Simulation summary

AcHO2 (space group P21/m) was studied in HSE06, where its computed band gap equals 4.71 eV.

Within PBEsol, the (101) surface plane of SrRuZnP (strontium ruthenium zinc phosphide) (space group P4/nmm) (11.1 Å film) is found to have a computed band gap of 0.00 eV.

Within LDA, Sr2SnRuO6 (strontium tin ruthenium oxide) (space group C2/m) is found to have a computed band gap of 0.00 eV.

In the lab, bulk SrPtAs (P63/mmc) shows a band gap of 0 eV (a metal, no gap). The (100) surface of SrPtAs (space group I41md) (12.8 Å film) was studied in TM, where its computed band gap equals 0.00 eV.